Simulation summary

## CoMoNi₂Si₄W [C2], at a pressure of 4 GPa
r²SCAN results
atomic volume: 14 Å3/atom

## BiBrClO₄SbSr₂ [Pm], at a pressure of 8 GPa
HSE06 results
atomic volume: 19 Å3/atom

## BiSe₃Sn [R-3], -0.8% (0001) biaxial strain
rev-vdW-DF2 results
atomic volume: 29 Å3/atom

## CoNiPd₄Sn₂ [Pmmm]
SevenNet-0 (machine-learned potential) results
atomic volume: 15 Å3/atom

## CuAuSn [I4/mmm], +1% biaxial strain in the (001) plane
r²SCAN results
atomic volume: 18 Å3/atom

## Mg2Sc2Pd3Pt9 [I4/mmm]
PET-OMAD-S (machine-learned potential) results
atomic volume: 15 Å3/atom

## scheelite-type CaO₄W, +1.5% [001] uniaxial strain
MACE-MPA-0 (machine-learned potential) results
atomic volume: 14 Å3/atom
measured: unstrained CaO4W (I41/a): volume = 13.02 Å³/atom (298 K, diffraction)

## AlCu₄InSc₆ [Cmmm]
r²SCAN results
atomic volume: 18 Å3/atom

## Al₃Cu₄ [I4/mmm], +1% [001] uniaxial strain
PBEsol results
atomic volume: 13 Å3/atom

## AuInPd₄ [C2/m], +0.8% (001) biaxial strain
r²SCAN results
atomic volume: 16 Å3/atom

## ZrNiGe [P4/nmm], at 5 GPa
optPBE-vdW results
atomic volume: 16 Å3/atom

## hexagonal Gd₂O₃ [P-3m1], +0.5% (10-10) biaxial strain
rigid-ion Morse (force field) results
atomic volume: 15 Å3/atom
measured: unstrained Gd2O3 (Ia-3): volume = 15.70 Å³/atom (diffraction)

## CuF₆Sr₂ [Cmce], -1% [100] uniaxial strain
r²SCAN results
atomic volume: 15 Å3/atom
measured: unstrained CuF6Sr2 (Cmce): volume = 14.88 Å³/atom (diffraction)

## BBe₂HO₃ [R-3c]
HSE06 results
atomic volume: 10 Å3/atom

## Ti5W4Al [P4/mmm]
r2SCAN+D3(BJ)-ATM results
atomic volume: 16 Å3/atom

## ScPt6Ag [P4/mmm]
LDA results
atomic volume: 15 Å3/atom

## BaO₃Zr [I4/mcm]
BLYP results
atomic volume: 16 Å3/atom
measured: BaO3Zr (Pm-3m): volume = 14.73 Å³/atom (diffraction)

## GeO₄Zr [Pmmm]
r²SCAN results
atomic volume: 11 Å3/atom
measured: GeO4Zr (I41/a): volume = 10.41 Å³/atom (diffraction)

## Zr2PtS6 [P-31m]
r2SCAN+D3(BJ) results
atomic volume: 22 Å3/atom

## AgAuK₂P₂Rb₂ [Pm]
HSE06 results
atomic volume: 30 Å3/atom

## V3Mo4 [I4/mmm], +0.75% biaxial strain in the (110) plane
PBEsol results
atomic volume: 14 Å3/atom

## NiAs-type BeTe [P63/mmc], at 20 GPa
HSE03 results
atomic volume: 16 Å3/atom

## Ag₂Br₄KRb₅ [C2/m], -1.5% [100] uniaxial strain
r²SCAN results
atomic volume: 42 Å3/atom

## CuGe₆Y₂ [Amm2], -1% [010] uniaxial strain
PBEsol results
atomic volume: 19 Å3/atom